Q: What does GGA-PBEsol give for monoclinic Co₇Pt₃Fe₂ (space group C2/m, monoclinic)?
A: The formation energy per atom is -0.1 eV/atom.

Q: What does AM05 give for LiZn2ScO4 (space group Aem2) (remark: doubtful: it includes the strain energy of another functional's geometry)?
A: The formation energy per atom is -2.2 eV/atom.

Q: What does rVV10 give for TiP-type HfAs?
A: The formation energy per atom is -0.9 eV/atom.

Q: What does HSE06 give for trigonal Ga₃As₂Se (space group P3̄m1, trigonal) (remark: doubtful: it includes the strain energy of another functional's geometry)?
A: The formation energy per atom is -0.2 eV/atom.

Q: What does vdW-DF2 give for Rb2GeBr2I2 (space group I4/mmm) (remark: doubtful: it includes the strain energy of another functional's geometry)?
A: The formation energy per atom is -1.6 eV/atom.

Task: estimate the r²SCAN result for orthorhombic Ni₄Ru₂NbTa (space group Pmm2, orthorhombic).
Answer: formation energy per atom -0.3 eV/atom

Task: estimate the GGA-PBEsol result for cubic CoTaSi (space group F4̄3m, cubic).
Answer: formation energy per atom -0.7 eV/atom

Task: estimate the GGA-PBEsol result for orthorhombic Cr₂MoC (space group Cmcm, orthorhombic).
Answer: formation energy per atom -0.1 eV/atom

Task: estimate the r²SCAN result for rhombohedral In₂AgAu₂Pd (space group R3m, rhombohedral).
Answer: formation energy per atom -0.2 eV/atom

When InP (F-43m) is measured, the formation enthalpy is -75 kJ/mol (298 K, thermochemical tables).
Q: What does WC give for rock-salt InP (space group Fm-3m)?
A: The formation energy per atom is 0.0 eV/atom.

Task: estimate the LDA result for tetragonal Ag₂Pd₅Te (space group I4mm, tetragonal) (remark: doubtful: it includes the strain energy of another functional's geometry).
Answer: formation energy per atom -0.1 eV/atom

Q: What does LDA give for Co2Ag2Cu3 (space group R3m) (remark: doubtful: it includes the strain energy of another functional's geometry)?
A: The formation energy per atom is 0.3 eV/atom.

Task: estimate the PET-MAD-S 1.6 (machine-learned potential) result for trigonal Pb₂Rb₂PAs (space group P3m1, trigonal).
Answer: formation energy per atom -0.4 eV/atom

Q: What does HSE06 give for tetragonal ZrSiSe₄ (space group I4₁/amd, tetragonal)?
A: The formation energy per atom is -0.9 eV/atom.

Task: estimate the r²SCAN result for rhombohedral Pb₅S₂Se₂Te (space group R3m, rhombohedral).
Answer: formation energy per atom -0.6 eV/atom

Task: estimate the HSE06 result for monoclinic Al₅Rh₂Nb (space group Cm, monoclinic).
Answer: formation energy per atom -0.7 eV/atom

Q: What does OFR2 give for Rb2AgRhCl6 (space group Fm-3m)?
A: The formation energy per atom is -1.3 eV/atom.

Q: What does PET-OMat-S (machine-learned potential) give for ScCo3B2 (space group P6/mmm)?
A: The formation energy per atom is -0.5 eV/atom.

Task: estimate the r2SCAN+rVV10 result for trigonal Fe₃PdPt₂ (space group P3m1, trigonal) (remark: doubtful: it includes the strain energy of another functional's geometry).
Answer: formation energy per atom -0.1 eV/atom

Task: estimate the r²SCAN result for cubic Pt₆Sc₂B (space group Fm3̄m, cubic).
Answer: formation energy per atom -1.0 eV/atom

Q: What does GGA-PBEsol give for trigonal Ti₂Si₂MoC₅ (space group P3m1, trigonal) (ordered P3m1 structure with 12% unlike-atom pairs)?
A: The formation energy per atom is 0.1 eV/atom.

Q: What does vdW-DF2 give for Sn3PtS8 (space group P-3m1)?
A: The formation energy per atom is -0.4 eV/atom.

Task: estimate the HSE06 result for trigonal Sn₃Ta₂Te₁₀ (space group P3̄m1, trigonal) (remark: doubtful: it includes the strain energy of another functional's geometry).
Answer: formation energy per atom -0.2 eV/atom

Task: estimate the PET-OMat-S (machine-learned potential) result for tetragonal CdPb₄Se₂Te₃ (space group I4mm, tetragonal).
Answer: formation energy per atom -0.4 eV/atom

Task: estimate the HSE06 result for rhombohedral VCu₃Se₂Te₂ (space group R3m, rhombohedral).
Answer: formation energy per atom -0.5 eV/atom

Task: estimate the r2SCAN+D3(BJ) result for monoclinic NbAgS₃ (space group P2₁/m, monoclinic).
Answer: formation energy per atom -0.8 eV/atom

Task: estimate the GGA-PBEsol result for orthorhombic CuRu₃La₄ (space group Pmm2, orthorhombic).
Answer: formation energy per atom -0.1 eV/atom

Q: What does LDA give for trigonal VSiC₂ (space group P3m1, trigonal) (remark: doubtful: it includes the strain energy of another functional's geometry)?
A: The formation energy per atom is 0.1 eV/atom.

Task: estimate the PET-OMat-S (machine-learned potential) result for monoclinic Cd₃Au₈ (space group C2/m, monoclinic).
Answer: formation energy per atom -0.1 eV/atom

Task: estimate the LDA result for orthorhombic Ag₄Au₅Pd (space group Cmmm, orthorhombic) (remark: doubtful: it includes the strain energy of another functional's geometry).
Answer: formation energy per atom 0.0 eV/atom

Q: What does r²SCAN give for B4BiAsSb2 (space group Amm2)?
A: The formation energy per atom is 0.4 eV/atom.

Task: estimate the r2SCAN+rVV10 result for triclinic C₁₇Fe₅PdO₁₆ (space group P1̄, triclinic).
Answer: formation energy per atom -0.6 eV/atom